CdGeO3 (R-3c)
functional: BEEF-vdW
mean electron mass: 0.16 electron masses

YTa2Rh3 (P4/mmm, #123)
functional: BEEF-vdW
bulk modulus: 144 GPa

Ga4Te3Se3 (P1, #1), at 6 GPa
functional: HSE06
calculated band gap: 1.72 eV

ScTaO4 (I41/amd, #141)
functional: PBEsol
mean electron mass: 1.05 electron masses

Si3C2Ge (Imm2)
functional: MACE-MPA-0 (machine-learned potential)
volume: 13.3 Å³ per atom

Ti2InC (P63/mmc)
functional: r²SCAN+SOC
volume: 15.0 Å³ per atom

Ru5Ag3 (Amm2, #38)
functional: MACE-MPA-0 (machine-learned potential)
remark: without LO-TO splitting
top optical phonon: 203 cm⁻¹

LaZnGa (Imm2, #44)
functional: PBEsol
volume: 21.6 Å³ per atom

Ca4TeSe3 (R-3m, #166)
functional: PBEsol
mean electron mass: 0.36 electron masses

monoclinic Gd2O3
functional: PET-OMat-S (machine-learned potential)
remark: without LO-TO splitting
top optical phonon: 563 cm⁻¹
experimental value: Gd2O3 (Ia-3): highest zone-centre phonon = 569 cm⁻¹ (powder, Raman)

MoPt3Cu2 (P4/mmm)
functional: PBEsol
lowest optical phonon at the zone centre (negative if imaginary): 65.95 cm⁻¹
resistivity from phonons at 300 K (in the basal plane): 10.27 μΩ cm
resistivity from phonons at 300 K (along c): 16.62 μΩ cm
electron-phonon coupling constant λ: 0.292
electrons' mean free path at 300 K: 9.178 nm

Pd4Zn2CdSn (P4/mmm, #123)
functional: PBEsol
energy of formation: -0.49 eV per atom

zinc-blende MgSe, (001) plane strained biaxially by +3%
functional: LDA
volume: 25.7 Å³ per atom

SnC2N2O2 (P-1, #2)
functional: MGGAC
remark: doubtful
mean electron mass: 1.00 electron masses

Co2FeSn3 (Cmmm, #65)
functional: HSE12s
remark: not the ground state
density of states within about 0.2 eV of the Fermi level: 0.338 states/eV per atom
spin polarisation near the Fermi level: 3.27 %
largest spin moment on one atom: 3.463 μB

Ga9NAs8 (P31m, #157), (10-10) plane strained biaxially by +0.8%
functional: PBEsol
remark: doubtful: differences from other cells or methods may come from unequal k-meshes, smearings or other settings; without LO-TO splitting
top optical phonon: 457 cm⁻¹

Hf2Nb2N3 (Imm2, #44)
functional: MACE-MPA-0 (machine-learned potential)
lowest optical phonon at the zone centre (negative if imaginary): 109.1 cm⁻¹

Au4AgIn (C2/m, #12)
functional: optB86b-vdW
density of states within about 0.2 eV of the Fermi level: 0.316 states/eV per atom

AuBiS2 (R-3m), -0.75% biaxial strain in the (0001) plane
functional: N12
calculated smallest direct gap: 1.663 eV

Ba5SrS2Se4 (C2/m, #12)
functional: r²SCAN
remark: without LO-TO splitting
top optical phonon: 213 cm⁻¹

Y2ZrP3 (Fmmm, #69)
functional: r²SCAN+SOC
density of states within about 0.4 eV of the Fermi level: 0.267 states/eV per atom

MnCd3Se4 (P-42m, #111), keeping the MnHg3Se4 lattice
functional: PBEsol+DMFT
calculated band gap: 1.35 eV

In2AlP3 (P-3m1)
functional: r²SCAN
density of states within about 0.2 eV of the Fermi level: 0.442 states/eV per atom
Drude plasma energy (mean over directions): 5.132 eV
Drude plasma energy (in the basal plane): 5.018 eV
Drude plasma energy (along c): 5.353 eV
resistivity times mean free path, ρλ (mean over directions): 13.12 10⁻¹⁶ Ω m²
resistivity times mean free path, ρλ (in the basal plane): 13.55 10⁻¹⁶ Ω m²

La4Pd3O8 (I4/mmm, #139)
functional: HSE06
energy of formation: -2.38 eV per atom